First-principles data

compound; space group; system; theory; remark; result; lab value
YBCO-124 (Ba2YCu4O8); -; -; SCAN; -; Cu spin moment 0.54 μ_B; -
rhombohedral nickel subsulfide; -; -; PBE+D3; D3 may have made this false; Ni spin moment 0.00 μ_B; -
brucite magnesium hydroxide; -; -; PBE0; -; "elastic stiffness constant C33 43.1 GPa; elastic stiffness constant C44 22.0 GPa; elastic stiffness constant C66 58.3 GPa"; C33 46.3 GPa (brucite, trigonal, single crystal, 300 K, Brillouin scattering), C44 21.7 GPa (brucite, trigonal, single crystal, 300 K, Brillouin scattering)
monoclinic GaBa2Se4; P21/c; -; r2SCAN; -; "lattice parameter a 13.313 Å; lattice parameter c 20.857 Å; beta 104.34 deg"; a = 13.239, b = 6.431, c = 20.643 Å (single crystal, single-crystal X-ray diffraction, on the paper's own axes)
β-Ga2O3; C2/m; -; rev-vdW-DF2; -; V/N 10.8 Å³ per atom; volume 10.44 Å³/atom (273 K, diffraction)
MnPt; P4/mmm; -; rev-vdW-DF2; -; V/N 14.3 Å³ per atom; volume 14.66 Å³/atom (diffraction)
beta-HfB2O5; -; -; revPBE; -; "polycrystalline shear modulus G 127 GPa; aggregate Young's modulus 317 GPa; Poisson coefficient ν in the isotropic approximation 0.246; elastic stiffness constant C11 368 GPa; elastic stiffness constant C12 124 GPa; elastic stiffness constant C13 90.7 GPa"; -
cubic yttrium oxide; -; -; BLYP; -; "elastic stiffness constant C33 203 GPa; elastic stiffness constant C44 69.0 GPa; elastic stiffness constant C66 69.0 GPa"; C44 67 GPa (cubic, single crystal, 298 K)
C54 titanium disilicide; -; -; HSE06; -; "lattice parameter a 4.777 Å; unit-cell edge length b 8.227 Å; lattice parameter c 8.471 Å"; a = 4.8, b = 8.27, c = 8.55 Å (quoted from Rosenkranz and Frommeyer, on the paper's own axes)
orthorhombic samarium aluminate; -; -; r2SCAN0; -; "elastic stiffness constant C33 431 GPa; elastic stiffness constant C44 161 GPa; elastic stiffness constant C66 160 GPa"; -
tetragonal strontium molybdate; -; -; rev-vdW-DF2; -; "longitudinal elastic wave velocity 5.00 km s⁻¹; speed of sound (shear) 2.72 km s⁻¹; Debye temperature TD 368 K"; longitudinal speed of sound 5.079 km/s (Hill average from single-crystal elastic constants, ultrasonic pulse), transverse speed of sound 2.712 km/s (Hill average from single-crystal elastic constants, ultrasonic pulse), Debye temperature 373 K (calorimetric, relaxation calorimetry)
hexagonal sodium peroxide; P-62m; -; PET-OMATPES (a learned potential that was trained on r2SCAN), at its own relaxed structure and not DFT's; -; V/N 12.0 Å³ per atom; volume 12.48 Å³/atom (diffraction)
orthorhombic Sn2BaS5; Pccn; -; HSEsol; -; V/N 24.9 Å³ per atom; volume 25.21 Å³/atom (293 K, diffraction)
cubic thorium monosulfide; Fm-3m; -; LAK; -; lattice parameter a 5.791 Å; a = 5.683 Å (NaCl type, single crystal, X-ray diffraction)
monazite europium phosphate; -; -; r2SCAN+rVV10; -; "lattice parameter a 6.342 Å; unit-cell edge length b 6.877 Å; lattice parameter c 8.031 Å; beta 126.56 deg"; b = 6.864 Å (powder X-ray diffraction, on the paper's own axes)
TlSe-type thallium indium diselenide; -; -; HSE06+D3; -; "lattice parameter a 7.916 Å; lattice parameter c 6.782 Å"; a = 8.075, c = 6.847 Å (diffraction)
cubic strontium chloride; -; -; optB86b-vdW; -; "elastic stiffness constant C33 73.9 GPa; elastic stiffness constant C44 9.5 GPa; elastic stiffness constant C66 9.5 GPa"; C44 9.72 GPa (195 K, ultrasonic pulse echo)
orthorhombic calcium tantalum oxynitride; Pmc21; r2SCAN-optimized structure; r2SCANh; -; computed minimum direct band gap 2.69 eV; CaTaO2N (Pnma): optical gap 2.4 eV (powder, diffuse reflectance onset)
MgTa2O6; P42/mnm; -; revPBE; -; V/N 11.9 Å³ per atom; volume 11.38 Å³/atom (diffraction)
ilmenite-type sodium bismuthate; -; -; PBE; -; "lattice parameter a 5.666 Å; lattice parameter c 16.316 Å"; a = 5.567, c = 15.989 Å (neutron powder diffraction)
orthorhombic yttrium barium copper oxide; Pmmm; -; r2SCAN+D4, Reuss's bound, as under hydrostatic pressure; -; bulk modulus B0 125 GPa; bulk modulus 70.8 GPa (295 K, bulk YBCO with microcracks)
full-Heusler Pd2LiGe; -; -; revPBE+D3; -; heat of formation -0.72 eV atom⁻¹; -
BaMn2Sb2; I4/mmm; -; vdW-DF2; -; Mn spin moment 3.80 μ_B; ordered moment 3.83 μB (tetragonal ThCr2Si2-type, single crystal, for Mn, 6 K, single-crystal neutron diffraction)
monoclinic BiVO8Se2; P21/c; -; r2SCAN; -; V/N 13.9 Å³ per atom; volume 13.71 Å³/atom (293 K, diffraction)